{"compound": "Al2Sr3Sb4", "space_group": "C2/m", "method": "HSE06", "calculated bandgap [eV]": 0.1}
{"compound": "Fr2GeSe3", "space_group": "C2/m", "method": "r²SCAN+rVV10", "calculated bandgap [eV]": 2.0}
{"compound": "MgSc2Si2", "space_group": "P4/mbm", "method": "HSE06", "calculated bandgap [eV]": 0.0}
{"compound": "Ga2NiGeO6", "space_group": "C2/c", "method": "HSE06", "calculated bandgap [eV]": 3.6}
{"compound": "SrGd2O4", "space_group": "Pnma", "method": "HSE06", "calculated bandgap [eV]": 5.1}
{"compound": "Ti2GeSi3", "space_group": "C2221", "method": "HSE06", "calculated bandgap [eV]": 0.0}
{"compound": "MoSmO4F", "space_group": "P2_1/c", "method": "HSE06", "remark": "4f levels left out", "calculated bandgap [eV]": 5.3}
{"compound": "Ni8Zn36Ga5", "space_group": "P-43m", "method": "r²SCAN", "calculated bandgap [eV]": 0.0}
{"compound": "GaSr3P3", "space_group": "Cmce", "method": "HSE06", "calculated bandgap [eV]": 1.4}
{"compound": "Tl3LiSb2S6", "space_group": "C2/m", "method": "HSE06", "calculated bandgap [eV]": 0.0}
{"compound": "Zn7P10", "space_group": "Fdd2", "method": "HSE06", "calculated bandgap [eV]": 2.1}
{"compound": "RaSr3F8", "space_group": "Pm-3m", "method": "HSE06", "calculated bandgap [eV]": 8.1}
{"compound": "CdTmKBr6", "space_group": "P-31c", "method": "HSE06", "remark": "4f levels left out", "calculated bandgap [eV]": 4.7}
{"compound": "HgTl2Br2Cl2", "space_group": "C2/m", "method": "HSE06", "calculated bandgap [eV]": 2.5}
{"compound": "CmSeCl", "space_group": "Pnma", "method": "HSE06", "calculated bandgap [eV]": 2.2}
{"compound": "Na4MgCdPb2", "space_group": "P-6m2", "method": "HSE06", "calculated bandgap [eV]": 0.0}
{"compound": "CuNi2Te4", "space_group": "Fd-3m", "method": "HSE06", "calculated bandgap [eV]": 0.0}
{"compound": "Li2U3V2O15", "space_group": "I41/amd", "method": "HSE06", "calculated bandgap [eV]": 4.3}
{"compound": "FeIn2S4 (iron indium sulfide)", "space_group": "I-42m", "method": "HSE06", "calculated bandgap [eV]": 2.1, "experiment": "FeIn2S4 (alloy, Fd-3m): band gap = 1.46 eV (20 K, optical transmission)"}
{"compound": "FeMgSc2", "space_group": "P4/mmm", "method": "r²SCAN", "calculated bandgap [eV]": 0.0}
{"compound": "Ta2CoSe5", "space_group": "Cmcm", "method": "HSE06", "calculated bandgap [eV]": 0.0}
{"compound": "CdCoTb4", "space_group": "F-43m", "method": "r²SCAN", "remark": "4f levels left out", "calculated bandgap [eV]": 0.0}
{"compound": "Mn(SeO3)2 (manganese(IV) selenite)", "space_group": "P2_1/c", "method": "HSE06", "calculated bandgap [eV]": 3.0}
{"compound": "Cu2MnSrBaAs2O2", "space_group": "I4mm", "method": "HSE06", "calculated bandgap [eV]": 0.0}